HSE03 gives Hf<sub>2</sub>ZrS<sub>2</sub>Te<sub>2</sub>Se<sub>2</sub> (C2/m, no. 12) a theoretical bandgap energy of 0.00 eV.
SevenNet-l3i5 (machine-learned potential) predicts that Sc<sub>3</sub>InO<sub>6</sub> (P-3m1, no. 164) has a formation energy from the elements of -2.95 eV per atom.
PBEsol gives MgTiIrAl (F-43m, no. 216) a theoretical bandgap energy of 0.90 eV.
r2SCAN gives Zr<sub>2</sub>N (Pnnm, no. 58) a theoretical bandgap energy of 0.00 eV.
r2SCAN gives HfNbPd (P4/nmm, no. 129) a basal-plane resistivity due to electron-phonon scattering at 300 K of 24.73 uOhm cm, a 300 K lattice-scattering resistivity along c of 26.86 uOhm cm, an electron-phonon interaction constant lambda of 0.433 and an electronic mean free path at T = 300 K of 5.630 nm.
WC predicts that Cd3HgMn2Te6 (P3m1) (remark: not the ground state) has a formation energy from the elements of -0.16 eV per atom.
HSE06 gives Hf<sub>2</sub>W<sub>3</sub>Pt (R-3m, no. 166) a density of electronic states g(E) within roughly 0.2 eV on either side of the Fermi level of 0.603 states/eV per atom, a Voigt–Reuss–Hill shear modulus of 93.05 GPa, a polycrystalline Young's modulus (Hill) of 246.6 GPa, an elastic stiffness c11 of 377.5 GPa, an elastic stiffness c12 of 187.8 GPa and an elastic stiffness c13 of 141.6 GPa.
SG4 predicts that Pb<sub>2</sub>CdS<sub>3</sub> (Immm, no. 71) (remark: without LO-TO splitting) has a maximum zone-center phonon frequency (no LO-TO splitting) of 235 cm^-1.
HSE06 gives ordered In<sub>0.6</sub>Ga<sub>0.4</sub>P (R3m, no. 160) an electron band mass of 0.11 mₑ.
Experiment gives FePt (P4/mmm) an ordered moment of 2.8 μB (for Fe, by neutron diffraction, on a bulk sample). AM05 predicts that L10 iron platinum (P4/mmm, no. 123) has a density of electronic states g(E) within roughly 0.2 eV on either side of the Fermi level of 0.651 states/eV per atom, a ⟨v<sub>F</sub>⟩ of 4.999 10⁵ m/s, a spin polarisation near the Fermi level of -36.04 % and a largest atomic spin magnetic moment of 2.831 Bohr magnetons.
B3LYP gives In<sub>2</sub>Ga<sub>2</sub>AlAs<sub>2</sub>Sb<sub>3</sub> (Cm, no. 8) a mixing enthalpy with respect to Cm Ga<sub>4</sub>AlAs<sub>2</sub>Sb<sub>3</sub> and Cm In<sub>4</sub>AlAs<sub>2</sub>Sb<sub>3</sub> of 5.163 meV per atom.
rMS-RPBEl predicts that MgIrPtZn (F-43m) has a density of electronic states g(E) within roughly 0.2 eV on either side of the Fermi level of 0.278 states/eV per atom and a ⟨v<sub>F</sub>⟩ of 9.057 10⁵ m/s.
r2SCAN gives ordered Sn<sub>0.2</sub>Si<sub>0.8</sub>C (R3m, no. 160) an electron band mass of 0.30 mₑ.
LDA gives YB2C2 (I4/mcm) an average volume per atom of 9.8 Å³/atom.
When SnS0.6Se0.4 (alloy, Pnma) is measured, the band gap is 1.13 eV (nanostructure, diffuse reflectance). AM05 predicts that ordered SnS<sub>0.6</sub>Se<sub>0.4</sub> (R-3m, no. 166) (in the Pb<sub>5</sub>S<sub>3</sub>Se<sub>2</sub> lattice) has a theoretical bandgap energy of 0.00 eV.
PBEsol gives Li2GaScO4 (P2/m) (remark: doubtful) a harmonic mean of the directional hole effective masses of 1.444 mₑ.
optB86b-vdW predicts that MgAl<sub>2</sub>B<sub>6</sub> (P6/mmm, no. 191) has a density of electronic states g(E) within roughly 0.2 eV on either side of the Fermi level of 0.092 states/eV per atom.
rSCAN predicts that LiBiS (P21/m) (remark: doubtful: it includes the strain energy of another functional's geometry) has a formation energy from the elements of -0.81 eV per atom.
r2SCAN predicts that Ca<sub>4</sub>GaSb (P4/mmm, no. 123) has a density of electronic states g(E) within roughly 0.2 eV on either side of the Fermi level of 0.271 states/eV per atom.
PBEsol predicts that WC-type zirconium monosulfide has a lowest zone-centre optic mode frequency (negative when imaginary) of 317.4 cm^-1.
HSE06 predicts that CdB2GeO6 (R-3) has a theoretical direct band gap of 5.770 eV, a harmonic mean of the directional hole effective masses of 1.607 mₑ, a Voigt–Reuss–Hill shear modulus of 74.20 GPa, a polycrystalline Young's modulus (Hill) of 193.1 GPa, an elastic stiffness c11 of 366.5 GPa and an elastic stiffness c12 of 127.1 GPa.
SevenNet-0 (machine-learned potential) gives ZrNbAlC (P6<sub>3</sub>mc, no. 186) an elastic stiffness c44 of 51.11 GPa, a Hill-averaged Poisson ratio of 0.341, a polycrystalline P-wave velocity of 5.788 km/s, an aggregate shear-wave velocity V<sub>S</sub> of 2.841 km/s and an elastic-constant Debye temperature T<sub>D</sub> of 376.0 K.
AM05 gives α-tin monosulfide (biaxial ε<sub>∥</sub> = +3%, (001) plane) a total energy per atom referenced to zero strain of 5.729 meV per atom and a mean in-plane normal stress in the tension-positive convention of 1.254 GPa.
PET-MAD-S 1.6 (machine-learned potential) gives Na2BeGeSeS3 (P1) a Voigt–Reuss–Hill shear modulus of 14.71 GPa, a polycrystalline Young's modulus (Hill) of 39.13 GPa, a largest normal-mode wavenumber at the simulation cell's Brillouin-zone center of 554.5 cm^-1, a mixing enthalpy with respect to I-4 Na<sub>2</sub>BeGeSe<sub>4</sub> and I-4 Na<sub>2</sub>BeGeS<sub>4</sub> of 1.149 meV per atom, a Hill-averaged Poisson ratio of 0.330 and a polycrystalline P-wave velocity of 4.453 km/s.
HSE12s gives CaSc<sub>2</sub>AlO (P4/mmm, no. 123) an elastic stiffness c33 of 166.5 GPa, an elastic stiffness c44 of 68.00 GPa, a Hill-averaged Poisson ratio of 0.220, a polycrystalline P-wave velocity of 7.342 km/s, an aggregate shear-wave velocity V<sub>S</sub> of 4.401 km/s and an elastic-constant Debye temperature T<sub>D</sub> of 550.3 K.
SevenNet-l3i5 (machine-learned potential) gives Sc<sub>8</sub>Li<sub>3</sub>Mg (Cm, no. 8) an average volume per atom of 23.4 Å³/atom.
LDA predicts that CdPt<sub>5</sub>As (P4/mmm, no. 123) has a density of electronic states g(E) within roughly 0.2 eV on either side of the Fermi level of 0.446 states/eV per atom.
AM05 gives Sc<sub>2</sub>TiIr<sub>3</sub> (P2/m, no. 10) a density of electronic states g(E) within roughly 0.4 eV on either side of the Fermi level of 0.579 states/eV per atom.
r2SCAN gives Ga<sub>5</sub>AlP<sub>4</sub>Sb<sub>2</sub> (Pmm2, no. 25) (biaxial ε<sub>∥</sub> = -1.5%, (001) plane) a total energy per atom referenced to zero strain of 4.185 meV per atom and a mean in-plane normal stress in the tension-positive convention of -1.990 GPa.
PBEsol gives NbW<sub>4</sub>Mo (C2/m, no. 12) a lowest zone-centre optic mode frequency (negative when imaginary) of 148.9 cm^-1.
r2SCAN gives LaScPt2Zn (I-4m2) a lowest zone-centre optic mode frequency (negative when imaginary) of 70.96 cm^-1.
OFR2 gives W<sub>6</sub>PtGa (Pm-3, no. 200) a formation energy from the elements of 0.01 eV per atom.